Calculated properties

Formula & Symmetry & Case & Functional & Volume per atom [Å^3/atom] & expt. \\
\hline
Ba2PbTiO6 & Fm-3m & - & r2SCANh & 14.0 & - \\
VPSe3 & C2/m & - & r2SCAN & 23.7 & - \\
Ni2CrF6 & P4_2/mnm & - & r2SCAN+U & 11.6 & - \\
Gd3In & Pm-3m & - & PBE & 29.4 & - \\
Ti4C3S & P63/mmc & - & r2SCAN & 11.3 & - \\
MgAl2S4 & Pc & - & r2SCAN+rVV10 & 21.8 & MgAl2S4 (Pnma): volume 19.10 Å³/atom (diffraction) \\
Na2BaO2 & C2/c & - & HSE06 & 18.0 & - \\
ThAl & Cmcm & - & r2SCAN & 27.0 & - \\
LiPO2F2 & P-42_1m & - & rev-vdW-DF2 & 13.2 & - \\
Zr2I3Br & P21/m & - & r2SCAN+rVV10 & 30.6 & - \\
KNaAs2Te2O12 & P-3 & - & r2SCAN+rVV10 & 13.2 & - \\
ZrIrGe & Pnma & - & PBE & 17.0 & - \\
TiPdSb & F-43m & - & r2SCAN & 20.1 & - \\
SCl2 & P2_1 & - & r2SCAN+rVV10 & 25.9 & - \\
SrHfO3 & Im-3 & - & r2SCAN & 13.8 & - \\
Ta5C3Sb & P-3m1 & spin-paired calculation & r2SCAN+rVV10 & 14.6 & - \\
Lu3RhPd2Sn3 & P-62m & - & r2SCAN & 20.5 & - \\
RhAl5 & I4/mcm & - & PBE & 16.7 & - \\
LiTiF4 & I4_1md & - & r2SCAN & 11.2 & - \\
SrMgGe2O6 & C2/c & - & HSE06 & 12.6 & - \\
AgLuS2 & R-3m & - & PBE & 25.9 & - \\
YTa3Os2 & P4/mmm & - & r2SCAN & 17.9 & - \\
Nb3Ni3Si2B & P-62m & - & r2SCAN & 12.7 & - \\
La2CoCrO6 & P21/c & - & PBE & 11.6 & - \\